{"formula": "MnBi2Te4", "sg": "R-3m", "case": "+4.5% uniaxial strain along [11-20]", "observed": "unstrained MnBi2Te4 (R-3m): volume = 31.69 Å³/atom (diffraction)", "xc": "PBE+D3(BJ)", "remark": "not the ground state", "mean atomic volume [Å³/atom]": 31.0}
{"formula": "HgBr", "sg": "I41/amd", "xc": "DFT (LDA)", "density of states N(E) averaged over approximately EF ± 0.2 eV [states/eV per atom]": 0.642}
{"formula": "wurtzite MgO", "sg": "P63mc, No. 186", "observed": "MgO (Fm-3m): band gap = 7.7 eV (direct, optical)", "xc": "GW (G0W0 from PBEsol)", "computed band-gap energy [eV]": 5.69}
{"formula": "monoclinic Cd2SSe", "sg": "Pm, No. 6", "case": "uniaxial [100] strain of -0.5%", "xc": "DFT (PBEsol)", "a [Å]": 7.269, "b [Å]": 4.227, "lattice parameter c [Å]": 13.77, "calculated density [g/cc]": 5.273, "⟨dNN⟩ [Å]": 2.552, "minimum distance from Cd to its nearest neighbors [Å]": 2.520}
{"formula": "cubic Li2MgIn", "sg": "Fm-3m, No. 225", "xc": "DFT (PBE)", "E_form [eV atom⁻¹]": -0.24}
{"formula": "orthorhombic HfWO5", "sg": "Pmn21, No. 31", "xc": "MACE-MPA-0 (machine-learned potential)", "min. optical phonon freq. at Γ (imag. as negative) [cm^-1]": 35.21}
{"formula": "rhombohedral PtFe", "sg": "R-3m, No. 166", "case": "-2% equibiaxial strain in (0001)", "observed": "unstrained PtFe (P4/mmm): saturation moment per atom = 1.7 μB (magnetization)", "xc": "DFT (PBEsol)", "remark": "not the ground state", "net spin moment [Bohr magnetons per atom]": 0.00}
{"formula": "K2NiF4-type Sr2SnO4", "sg": "I4/mmm, No. 139", "case": "+0.75% equibiaxial strain in (001)", "xc": "DFT (PBE)", "energy difference ΔE with respect to the unstrained lattice [meV per atom]": 0.944, "average of the two in-plane principal stresses (tension taken as positive) [GPa]": 1.427}
{"formula": "Sc2O2S", "sg": "I4/mmm", "case": "on the lattice of Sc2O2Se", "xc": "rSCAN", "directionally averaged hole effective mass (harmonic mean) [m_0]": 0.667}
{"formula": "rhombohedral Y2Pt2SiTe", "sg": "R3m, No. 160", "xc": "DFT (LDA)", "mean atomic volume [Å³/atom]": 21.8}
{"formula": "TaSi3C2Ge2", "sg": "P3m1", "xc": "r2SCAN+rVV10", "mean atomic volume [Å³/atom]": 14.8}
{"formula": "hexagonal PbBi", "sg": "P-6m2, No. 187", "xc": "TPSS", "density of states N(E) averaged over approximately EF ± 0.2 eV [states/eV per atom]": 0.565, "average electron speed at the Fermi level [10⁵ m/s]": 11.25}
{"formula": "orthorhombic Mo2Se3Te", "sg": "Pmm2, No. 25", "case": "-1.5% equibiaxial strain in (010)", "xc": "PBE+D3(BJ)", "a [Å]": 3.283, "b [Å]": 13.14, "lattice parameter c [Å]": 5.676, "calculated density [g/cc]": 7.547, "⟨dNN⟩ [Å]": 2.551, "minimum distance from Se to its nearest neighbors [Å]": 2.516}
{"formula": "rhombohedral CrZrCN", "sg": "R3m, No. 160", "xc": "DFT (PBE)", "remark": "not the ground state", "net spin moment [Bohr magnetons per atom]": 0.56}
{"formula": "A15 Cr3Ir", "xc": "DFT (PBEsol)", "density of states N(E) averaged over approximately EF ± 0.2 eV [states/eV per atom]": 1.480}
{"formula": "orthorhombic TaNb2", "sg": "Fmmm, No. 69", "case": "-2.4% equibiaxial strain in (001)", "xc": "DFT (PBE)", "density of states N(E) averaged over approximately EF ± 0.2 eV [states/eV per atom]": 1.461, "average electron speed at the Fermi level [10⁵ m/s]": 4.587, "energy difference ΔE with respect to the unstrained lattice [meV per atom]": 14.27, "average of the two in-plane principal stresses (tension taken as positive) [GPa]": -5.240}
{"formula": "cubic Ga3Zn", "sg": "Pm-3m, No. 221", "xc": "PET-OMat-S (machine-learned potential)", "mean atomic volume [Å³/atom]": 17.9}
{"formula": "hexagonal Gd3Rh9Sn3Si2", "sg": "P-62m, No. 189", "xc": "PBE+U", "maximum local spin moment [Bohr magnetons]": 6.910}
{"formula": "hexagonal WN", "sg": "P63mc, No. 186", "case": "(10-10) in-plane biaxial strain of +2.4%, no out-of-plane cell relaxation", "xc": "DFT (PBEsol)", "density of states N(E) averaged over approximately EF ± 0.2 eV [states/eV per atom]": 0.698, "average electron speed at the Fermi level [10⁵ m/s]": 3.855, "energy difference ΔE with respect to the unstrained lattice [meV per atom]": 30.75, "average of the two in-plane principal stresses (tension taken as positive) [GPa]": 16.94}
{"formula": "monoclinic Zn3Al2Ge3N8", "sg": "Pm, No. 6", "xc": "MACE-MPA-0 (machine-learned potential)", "remark": "without LO-TO splitting", "highest phonon wavenumber at q = 0 (without LO–TO splitting) [cm^-1]": 801}
{"formula": "tetragonal LaRu2Ge2", "sg": "I4/mmm, No. 139", "case": "+2% equibiaxial strain in (110)", "xc": "DFT (PBE)", "mean atomic volume [Å³/atom]": 19.8}
{"formula": "MoSSe", "case": "sheet, +2% biaxial strain in its plane", "xc": "vdW-DF-cx", "remark": "without LO-TO splitting", "highest phonon wavenumber at q = 0 (without LO–TO splitting) [cm^-1]": 426}
{"formula": "tetragonal MoReS6", "sg": "P4/m, No. 83", "xc": "DFT (PBEsol)", "E_form [eV atom⁻¹]": -0.25}
{"formula": "rhombohedral InSbSe3", "sg": "R3m, No. 160", "case": "external pressure of 8 GPa", "xc": "DFT (LDA)", "mean atomic volume [Å³/atom]": 21.6}